Computed values

ZrPb2 in Cmcm by LAK -> density of states within about 0.2 eV of the Fermi level 0.339 states/eV per atom
CaNi3ZnAl in P2/m, No. 10, ε = -1.5% along [100], all other strain components zero by r²SCAN+rVV10 -> density of states within about 0.2 eV of the Fermi level 0.530 states/eV per atom, energy relative to the unstrained cell 2.012 meV/atom, uniaxial stress, positive in tension -3.018 GPa
AuCu in Pm-3m, No. 221 by PBEsol+SOC -> density of states within about 0.2 eV of the Fermi level 0.313 states/eV per atom
TiTaMo2 in F-43m, No. 216 by rVV10 -> density of states within about 0.2 eV of the Fermi level 1.178 states/eV per atom, mean Fermi velocity 4.957 10⁵ m/s
SrLaAg2Sn2 in P-3m1, No. 164 by DFT-PBEsol -> density of states within about 0.2 eV of the Fermi level 0.462 states/eV per atom, shear modulus (Hill average) 30.13 GPa, Young's modulus (Hill average) 75.43 GPa, elastic constant C11 118.3 GPa, elastic constant C12 29.95 GPa, elastic constant C13 34.84 GPa
C40 VSi2 in P6422, No. 181 by hybrid DFT (HSE06) -> density of states within about 0.2 eV of the Fermi level 0.376 states/eV per atom
ZnRh2In in Fm-3m, No. 225, fixed FeRh2In cell by DFT-PBEsol -> density of states within about 0.2 eV of the Fermi level 0.318 states/eV per atom, mean Fermi velocity 6.752 10⁵ m/s
CoNi2IrAl4 in Pmmm, No. 47 by DFT (r2SCAN) -> density of states within about 0.2 eV of the Fermi level 0.449 states/eV per atom
Zr3ZnPtNiAl3 in P-6, No. 174 by r²SCAN+rVV10 (remark: doubtful: the average over energy may be far from the value at the Fermi level itself, and can even change the other way) -> density of states within about 0.2 eV of the Fermi level 0.403 states/eV per atom
La3RuZn2 in P4/mmm, No. 123, (001) biaxial strain, ε_∥ = -2.4%, ε_⊥ = 0 by DFT-PBEsol -> density of states within about 0.2 eV of the Fermi level 1.011 states/eV per atom, energy relative to the unstrained cell 11.63 meV/atom, mean in-plane stress, positive in tension -3.406 GPa
L21 TaCo2Al, ε = -2.25% along [110], all other strain components zero by TPSS -> density of states within about 0.2 eV of the Fermi level 0.237 states/eV per atom, mean Fermi velocity 4.209 10⁵ m/s, spin polarisation near the Fermi level 97.23 %, largest spin moment on one atom 1.021 μB [lab value: unstrained TaCo2Al (Fm-3m): ordered moment = 0.75 μB (for Co)]
Ag4IrCu in I422, No. 97, fixed Mg4IrCu cell by DFT (LDA) -> density of states within about 0.2 eV of the Fermi level 0.494 states/eV per atom